Computed values

| Crystal | Symmetry | Method | Volume [Å³/atom] | expt. |
|---|---|---|---|---|
| calcium difluoride | Pnma, no. 62 | r²SCAN | 12.3 | CaF2 (Fm-3m): volume = 13.58 Å³/atom (diffraction) |
| SrMgAg2Zn2 | P-3m1, no. 164 | PET-MAD-S 1.6 (machine-learned potential) | 21.7 | - |
| Ti4SiGeW2C8 | Cm, no. 8 | PET-MAD-S 1.6 (machine-learned potential) | 12.6 | - |
| Hg3Zn3Se2S2Te2 | Cm, no. 8 | Stillinger-Weber (force field) | 26.2 | - |
| NpAsTe | P4/nmm, no. 129 | MACE-MPA-0 (machine-learned potential) | 25.2 | - |
| NiCo3 | Pm-3m | r²SCAN | 10.7 | - |
| ScZrRuFe | F-43m, no. 216 | GGA-PBEsol | 15.6 | - |
| antiperovskite La3InN | Pm-3m | LAK | 28.5 | volume = 26.96 Å³/atom (diffraction) |
| ScPdAuAg | I-4m2, no. 119 | GGA-PBEsol | 16.5 | - |
| TiNiAl5 | P4/mmm, no. 123 | r2SCAN+rVV10 | 15.1 | - |
| MgC2 | P42/mnm | GGA-PBEsol | 12.6 | - |
| Os4SiGe3 | R3 | HSE | 14.3 | - |
| BaSrCa2Zn4Sn4 | C2/m | PET-OMat-S (machine-learned potential) | 27.5 | - |
| CeSnBi2 | C2/m, no. 12 | GGA-PBEsol | 27.5 | - |
| ferrous oxide | Fm-3m, no. 225 | GGA-PBEsol | 9.6 | volume = 10.12 Å³/atom (298 K, diffraction) |
| VRu3 | P63/mmc, no. 194 | r²SCAN | 13.4 | - |
| RuRh3Co2 | P3m1, no. 156 | MACE-MPA-0 (machine-learned potential) | 13.2 | - |
| PdGa3Sn | P21/m, no. 11 | PET-MAD-S 1.6 (machine-learned potential) | 18.6 | - |
| SnCd2HgS4 | I-4, no. 82 | LDA | 26.2 | - |
| LiAg2Cl3 | I4/mmm, no. 139 | GGA-PBEsol | 19.4 | - |
| HfTiTa2Ge2 | I4mm, no. 107 | GGA-PBEsol | 17.3 | - |
| LiCrSe2 | P-3m1, no. 164 | GGA-PBEsol | 17.7 | - |
| Sr2MgZn | Fm-3m | GGA-PBEsol | 31.5 | - |
| GeSc2Te4 | I-4m2, no. 119 | optB88-vdW | 29.8 | - |